Calculated properties

Mn6AuGaC2 [P4/mmm] (+1% biaxial strain in the (100) plane, other dimensions held) was studied in PBE, where its net magnetization equals 1.46 Bohr magnetons per atom.
Within PBE, 3R-copper indium oxide (under biaxial strain of -1% in the (0001) plane) (remark: doubtful) is found to have a mean in-plane stress σ_∥ (positive = tensile) of -1.780 GPa.
Within PBE, Cs4BiTaCl12 [P-3m1] is found to have a formation enthalpy of -1.67 eV atom⁻¹.
GdGa3O6 [Cm] (+1.2% biaxial strain in the (001) plane) was studied in PBE, where its average volume per atom equals 12.8 Å³ per atom.
LiPd2Mg [Fm-3m] was studied in r²SCAN, where its average volume per atom equals 14.5 Å³ per atom.
CdZnPt2F12 [P-1] (biaxially strained by -4.5% in the (001) plane, cell otherwise fixed) was studied in PBE, where its average nearest-neighbour interatomic distance equals 1.979 angstrom, its distance from cadmium to the closest atom in its first coordination shell equals 2.232 angstrom and its largest Cd–ligand distance in the first coordination shell equals 2.241 angstrom.
Within r²SCAN, CaF2 [P4/mmm] is found to have a computed bandgap of 5.81 eV. In experiments on CaF2 (Fm-3m), the band gap is 12.5 eV.
Within HSEsol, Cd3SeTe2 [P3m1] (lattice parameters set to Hg3SeTe2 values) is found to have a computed E_g (direct) of 0.980 eV.
Within PET-OMat-S (machine-learned potential), HfZr2N3 [I4/mmm] is found to have a total energy with respect to the Cmcm-ordered phase of -2.444 meV per atom.
Within optB88-vdW, V2TaNbS8 [C2/m] is found to have a density of states within about 0.4 eV of the Fermi energy of 0.747 states/eV per atom.
Sc2InAlN4 [P4/mmm] was studied in PBEsol, where its B_0 equals 201 GPa.
RuNi2Cu2 [C2/m] (-3% biaxial strain in the (100) plane) was studied in CHGNet 0.3.0 (machine-learned potential), where its average volume per atom equals 11.7 Å³ per atom.
Within MACE-MPA-0 (machine-learned potential), Sr2HfSnO6 [I4/m] (remark: without LO-TO splitting) is found to have a maximum zone-center phonon frequency (no LO-TO splitting) of 744 cm-1.
Ga5AlN6 [Pm] was studied in PBEsol, where its formation enthalpy equals -0.77 eV atom⁻¹.
MgZn3O4 [I-42m] was studied in HSE06@PBE, where its computed bandgap equals 3.00 eV. In experiments on Mg0.25Zn0.75O (alloy, wurtzite, P63mc), the band gap is 3.8 eV (film, 300 K, optical absorption).
MgZnSi2N4 [P21] (uniaxially strained by +1.6% along [100]) was studied in PET-OMAD-S+D3(BJ) (machine-learned potential), where its average volume per atom equals 10.3 Å³ per atom.
Within PBE+D3(BJ), InAlO3 [R3m] is found to have a B_0 of 190 GPa.
RhIrO4 [Cmmm] (external pressure of 4 GPa) was studied in PET-OMAD-S (machine-learned potential) (remark: without LO-TO splitting), where its maximum zone-center phonon frequency (no LO-TO splitting) equals 763 cm-1.
CoCuAl2 [P4/mmm] was studied in PET-OMat-S (machine-learned potential), where its B_0 equals 140 GPa.
Ba4Zr3SnO12 [P4/mmm] was studied in MACE-MPA-0 (machine-learned potential), where its min. optical phonon freq. at Γ (imag. as negative) equals 55.94 cm-1.
Within HSE06@PBE, Mg2CdZn3O6 [Cm] (-2.25% axial strain along [001] at fixed cross-section) is found to have a computed E_g (direct) of 2.875 eV.
Within PBEsol, Ta3Pb [Pm-3n] is found to have a calculated density of 16.65 g/cm^3, an average nearest-neighbour interatomic distance of 2.733 angstrom, a unit-cell edge length a of 5.309 angstrom and a mean bond length between the Pb site and its 12 nearest neighbours of 2.968 angstrom.
ZrVRuSi2 [I-4m2] was studied in SevenNet-0 (machine-learned potential), where its elastic modulus C44 equals 52.38 GPa and its Poisson's ratio (Voigt–Reuss–Hill average) equals 0.424.
Within GFN1-xTB (tight binding), ordered WS1.25Se0.75 [Cm] (ordering with Cm symmetry, 40% of pairs unlike) is found to have an energy per atom referenced to the Cm-ordered phase with 35% unlike pairs of 1.468 meV per atom.
cadmium diiodide [P42/nmc] was studied in MACE-MPA-0+D3(BJ) (machine-learned potential), where its B_0 equals 13 GPa. Experiment gives CdI2 (CdI2 type, P-3m1) a bulk modulus of 18.04 GPa (298 K, isothermal, Hill average of single-crystal elastic constants, Brillouin scattering).
Within PBE, anatase-type zirconium oxide [I41/amd] is found to have a computed E_g (direct) of 4.174 eV. As measured, ZrO2 (monoclinic, P21/c) has a smallest direct gap of 5.3 eV (electron energy loss spectroscopy).
ZrAl [P4/mmm] was studied in PET-MAD-S 1.6 (machine-learned potential) (remark: without LO-TO splitting), where its maximum zone-center phonon frequency (no LO-TO splitting) equals 294 cm-1.
MnNi3 [Pmmm] was studied in PBEsol, where its net magnetization equals 1.28 Bohr magnetons per atom. Experimentally, MnNi3 (Cu3Au type (L1_2), Pm-3m) has a saturation moment per atom of 1.02 μB.
Within PBE, monoclinic sodium yttrium chloride [P21/c] (remark: doubtful: it includes the strain energy of another functional's geometry) is found to have a formation enthalpy of -2.03 eV atom⁻¹.
MgZn3Te4 [Amm2] (+0.75% biaxial strain in the (001) plane) was studied in rev-vdW-DF2, where its computed E_g (direct) equals 1.097 eV. As measured, unstrained MgZn3Te4 (alloy, F-43m) has a band gap of 2.4 eV (UV-vis-NIR transmittance).
An atomically thin sheet of ordered InSe0.5S0.5 (under an in-plane biaxial strain of +1.2%) was studied in PBE, where its min. optical phonon freq. at Γ (imag. as negative) equals 35.74 cm-1.
ScSb3Se3Te3 [Cm] was studied in PBE, where its average volume per atom equals 33.4 Å³ per atom.